At the AM05 level, the point defect Sb_Se in Pb₂SeTe [P-1] (1 of 8 replaced) shows a theoretical widest gap near the Fermi level of 0.500 eV and a theoretical gap between filled and empty levels of 0.000 eV. As measured, undoped PbSe0.5Te0.5 (alloy, Fm-3m) has a band gap of 0.3 eV (300 K, optical gap).
At the r²SCAN+D3(BJ)-ATM level, the (11-20) surface plane of In₄AlN₂Sb₃ [R3m] (film thickness 4.1 Å) shows a theoretical smallest direct gap of 1.352 eV.
According to revPBE, the (11-20) surface plane of hexagonal-diamond germanium [P6₃/mmc] (H-terminated 16.2 Å slab) has a surface energy relative to the bulk and H2 molecules of 0.385 J/m².
According to PBE, Hf₃ZrC₄ [R-3m] has a density of states within about 0.4 eV of the Fermi level of 0.153 states/eV per atom.
According to PBE, B2 CoFe [Pm-3m] has a density of states within about 0.2 eV of the Fermi level of 0.690 states/eV per atom, a mean Fermi velocity of 3.989 10⁵ m/s, a spin polarisation near the Fermi level of -55.36 % and a largest spin moment on one atom of 2.810 μB. Experimentally, it has an ordered moment of 2.8 μB (for Fe, ordered alloy, approximate, neutron diffraction and magnetization).
According to PBE, Cu₃Ni₅ [I4/mmm] has a bulk modulus of 172 GPa.
At the PBE level, the (001) surface plane of θ-aluminum oxide [C2/m] (film thickness 16.4 Å) shows an electron affinity of 3.7 eV. When Al2O3 (amorphous) is measured, the electron affinity is 3 eV.
At the revTPSS level, the (110) surface plane of cubic indium nitride (film thickness 10.6 Å) (remark: doubtful: it includes the strain energy of another functional's geometry) shows a surface energy of 1.4 J/m2.